DFT results

When SiGe5N8 [Pm] is calculated with AM05, the computed widest gap near the Fermi level is 2.596 eV and the computed gap between filled and empty levels is 2.596 eV.
We ran GGA-PBEsol on MoNb2CN2 [P-6m2] and found that its density of states within about 0.4 eV of the Fermi level is 0.303 states/eV per atom.
We ran GGA-PBEsol on the (010) surface plane of SnCu2Ag [P21/m] (9.0 Å film) and found that its density of states within about 0.2 eV of the Fermi level is 0.286 states/eV per atom.
In the lab, S (Fddd) shows a volume of 25.52 Å³/atom (diffraction). When S [C2] is calculated with MACE-MPA-0+D3(BJ) (machine-learned potential) (remark: doubtful: it relaxed to a cell whose proportions differ from the given one's by over 8%), the volume is 27.0 Å³ per atom.
When TiAgTl2F6 [Fm-3m] is calculated with DFT-LDA (remark: doubtful), the density of states within about 0.4 eV of the Fermi level is 0.445 states/eV per atom.
When the (10-10) surface plane of GaSe [P63/mmc] (13.3 Å film) is calculated with GGA-PBE, the density of states within about 0.2 eV of the Fermi level is 0.358 states/eV per atom.
When a neutral Pd-on-Se antisite in PdSe2 [Pa-3] (24-atom cell) is calculated with GGA-PBEsol, the density of states within about 0.4 eV of the Fermi level is 0.583 states/eV per atom.
We ran PW91 on the (10-10) surface plane of Ti2ZrN3 [P-3m1] (8.0 Å film) (remark: doubtful: it includes the strain energy of another functional's geometry) and found that its surface energy is 2.76 J/m².
We ran GGA-PBEsol on the (010) surface plane of K5RbCl6 [C2/m] (20.0 Å film) and found that its surface energy is 0.28 J/m².
When the neutral vanadium self-interstitial in VNbO5 [P1] (28-atom cell) is calculated with GGA-PBE, the largest shift of a host atom is 0.532 Å.
When As_Si (site 2 of 2) in 6R-CaSi2 [R-3m] (1 in 16) is calculated with rVV10, the density of states within about 0.4 eV of the Fermi level is 0.262 states/eV per atom.
When a nanosheet of HfSeTe [P3m1] (3 layers) is calculated with PBE+D3(BJ), the cleavage energy is 0.48 J/m².
Measurements on HgTe (F-43m) find a shear modulus of 14.7 GPa, a Young's modulus of 39.4 GPa (290 K, Hill average from single-crystal stiffnesses), a C11 of 53.6 GPa (zinc blende, 300 K), a C12 of 36.76 GPa (single crystal, 290 K, ultrasonic), a C44 of 20.4 GPa (single crystal, 290 K) and a Poisson's ratio of 0.35 (290 K, Hill average from single-crystal stiffnesses). When HgTe [F-43m] is calculated with PET-OMAD-S (machine-learned potential), the shear modulus (Hill average) is 8.70 GPa, the Young's modulus (Hill average) is 24.23 GPa, the elastic constant C11 is 42.45 GPa, the elastic constant C12 is 34.89 GPa, the elastic constant C44 is 15.05 GPa and the Poisson's ratio (Hill average) is 0.392.
As measured, MgO (Fm-3m) has a volume of 9.31 Å³/atom (296 K, diffraction). When periclase (MgO) is calculated with PW91, the volume is 9.6 Å³ per atom.
When Pb2SSe [P4/mmm] is calculated with GGA-PBEsol, the volume is 27.1 Å³ per atom.
When the (11-20) surface plane of TlScS2 [P63/mmc] (3.7 Å film) is calculated with GGA-PBEsol, the surface energy is 0.47 J/m².
When the (001) surface plane of RhRu [C2/m] (12.3 Å film) is calculated with r²SCAN, the density of states within about 0.2 eV of the Fermi level is 1.310 states/eV per atom.
We ran PET-MAD-S 1.6 (machine-learned potential) on the (110) surface plane of beta-HgS (6.2 Å film) and found that its surface energy is 0.28 J/m².
When the (11-20) surface of Ga2AlPAs2 [P3m1] (7.9 Å film) is calculated with GGA-PBEsol, the ionization potential is 5.22 eV.
When the (11-20) surface plane of delafossite RhCuO2 (6.1 Å film) is calculated with PW91, the ionization potential is 4.38 eV.
We ran r²SCAN on neutral V_O (site 1 of 3) in Al2O3 [R3m] (35-atom cell) and found that its mean outward shift of the defect site's first shell of neighbours is -0.120 Å and its largest shift of a host atom is 0.120 Å.
When the (11-20) surface plane of TiInAs2 [P3m1] (4.2 Å film) is calculated with GGA-PBE, the surface energy is 0.37 J/m².
We ran GGA-PBEsol on a neutral Li-on-Na antisite in NaLiTa2O6 [R3] (40-atom cell) and found that its computed widest gap near the Fermi level is 3.309 eV and its computed gap between filled and empty levels is 3.309 eV.
When the (110) surface plane of Fe2VTi [P4/mmm] (4.1 Å film) is calculated with GGA-PBEsol (remark: doubtful), the mean distance to the nearest neighbour is 2.314 Å and the shortest distance between two atoms is 2.270 Å.
We ran DFT-LDA on TlScRbCsCl6 [F-43m] and found that its mean electron mass is 1.20 electron masses.
We ran GGA-PBEsol on the (100) surface plane of ZrCo2Si2 [I4/mmm] (7.4 Å film) and found that its work function is 4.60 eV.
We ran GGA-PBE on thortveitite-type Cd2As2O7 and found that its energy of formation is -1.18 eV per atom.
We ran GGA-PBE on the (100) surface plane of SnMg2O4 [Pbam] (5.2 Å film) and found that its surface energy is 1.41 J/m².
We ran GGA-PBEsol on a nanosheet of MoW2S5Se (remark: doubtful) and found that its ionization potential is 5.86 eV.
When Al2Ti4CN [P-3m1] is calculated with PET-OMat-S (machine-learned potential), the energy of formation is -0.97 eV per atom.
We ran PBE+D3(BJ) on ZrHfCl8 [P2] and found that its computed band gap is 3.61 eV.
When a neutral Sr vacancy in SrSiN2 [P21/c] (32-atom cell, from the pure elements) is calculated with GGA-PBE, the defect formation energy is 5.21 eV.